C4GePb5 (#119) was studied in PBEsol, where its density of states within about 0.2 eV of the Fermi energy equals 0.147 states/eV per atom.
Within PBEsol, Au2O3 (#43) is found to have a volume per atom of 13 A^3/atom. Experiment gives it a volume of 12.95 Å³/atom (diffraction).
Hf2S6Zr (#8) (uniaxial strain ∥ [100]: +2%) was studied in HSE06, where its theoretical band-gap energy equals 1.8 eV.
tetragonal BaO3Ti (biaxial ε∥ = -2.4%, (110) plane) was studied in rigid-ion Morse (force field) (remark: doubtful), where its strain-induced change in total energy equals 16.89 meV atom⁻¹ and its mean biaxial stress (tension positive) equals -9.105 GPa.